Calculated properties

EAM (force field) gives orthorhombic Mo₃TaZr (Fmm2) a V/N of 17 Å^3/atom. DFT-r2SCAN predicts that InAlN2 (P3m1) (at 5 GPa) has a V/N of 13 Å^3/atom. r2SCAN+SOC gives tetragonal Mg₃OsSc₂ (P4/mmm) a V/N of 21 Å^3/atom. DFT-PBEsol predicts that Ti4CuZn (P4/mmm) has a V/N of 15 Å^3/atom. DFT-r2SCAN gives rhombohedral KLaSTe (R3m) a V/N of 34 Å^3/atom. r2SCAN-L predicts that trigonal Cu₃O (P3̄1m) (at 12 gigapascals) has a V/N of 10 Å^3/atom. DFT-PBEsol gives hexagonal CNNb₂ (P6₃/mmc) a V/N of 11 Å^3/atom. SevenNet-0 (machine-learned potential) gives orthorhombic CaSeSnTe (Pmm2) a V/N of 31 Å^3/atom. r2SCAN+D3(BJ) gives 3R-WS2 (R3m) a V/N of 18 Å^3/atom. Experimentally, WS2 (R3m) has a volume of 17.74 Å³/atom (diffraction). DFT-HSE06 gives orthorhombic CdMg₅SSe₃Te₂ (Pmm2) a V/N of 22 Å^3/atom. PET-MAD-S 1.6 (machine-learned potential) predicts that trigonal Al₃Bi₄Ga₃P₂ (P3m1) has a V/N of 28 Å^3/atom. DFT-PBEsol gives tetragonal AgAlSe₂ (P4̄m2) (under biaxial strain of -0.75% in the (001) plane) a V/N of 24 Å^3/atom. In experiments on unstrained AgAlSe2 (I-42d), the volume is 23.83 Å³/atom (diffraction). DFT (LDA) gives rhombohedral BaO₃Ti (at 8 gigapascals) a V/N of 12 Å^3/atom. Experiment gives BaO3Ti (R3m) at ambient pressure a volume of 12.83 Å³/atom (diffraction). PET-MAD-S 1.6 (machine-learned potential) predicts that AgSn2Te3 (Immm) (+2% uniaxial strain along [010]) has a V/N of 30 Å^3/atom. DFT-r2SCAN gives monoclinic ordered Mg₀.₅Zn₀.₅O (C2/m) (at 2.5 gigapascals) a V/N of 9 Å^3/atom. HSE06+D3(BJ) gives trigonal S₁₀Sn₃Ti₂ (P3̄m1) a V/N of 20 Å^3/atom. MACE-MPA-0 (machine-learned potential) gives cubic OSc₆Zn₂ (Fm3̄m) a V/N of 19 Å^3/atom. r2SCANh gives monoclinic Cd₂CsKPo₂S (Cm) (under biaxial strain of +1.2% in the (001) plane) a V/N of 38 Å^3/atom. DFT-HSE06 gives cubic SnZn₂ (Fm3̄m) a V/N of 22 Å^3/atom. DFT-PBEsol predicts that Ti3RuCN (Imm2) has a V/N of 12 Å^3/atom. r2SCAN+SOC gives tetragonal Cu₈Ru (I4/mmm) (at 12 gigapascals) a V/N of 11 Å^3/atom. DFT-r2SCAN gives monoclinic Br₂ClHRb₄ (P2/m) a V/N of 37 Å^3/atom. HSE06+D3 predicts that 3R-GaSe has a V/N of 25 Å^3/atom. When GaSe (P63/mmc) is measured, the volume is 24.24 Å³/atom (diffraction). PET-MAD-S 1.6 (machine-learned potential) predicts that monoclinic PtSi₂Ti₂ (C2/m) has a V/N of 15 Å^3/atom. DFT-r2SCAN predicts that monoclinic Fe₂OsP₈Ru (C2/m) (+2% [001] uniaxial strain) has a V/N of 14 Å^3/atom. DFT-PBEsol gives orthorhombic AgCNS (Pnnm) a V/N of 20 Å^3/atom. Measurements on it find a volume of 20.16 Å³/atom (diffraction). r2SCAN+D3(BJ) gives monoclinic BiInS (C2/m) a V/N of 30 Å^3/atom. optB88-vdW predicts that BaF2 (P-62m) has a V/N of 18 Å^3/atom. Experimentally, BaF2 (Fm-3m) has a volume of 19.86 Å³/atom (diffraction). SOGGA11 gives tetragonal Ce₂GeMn₂Si (P4mm) a V/N of 19 Å^3/atom. DFT-HSE06 predicts that tetragonal AlCu₂GaO₄ (I4̄) has a V/N of 11 Å^3/atom. r2SCAN+SOC gives CaLaPdZn2 (Imm2) (+1.2% biaxial strain in the (100) plane) a V/N of 23 Å^3/atom. DFT-PBEsol gives orthorhombic Ca₂MgO₃ (Immm) a V/N of 12 Å^3/atom.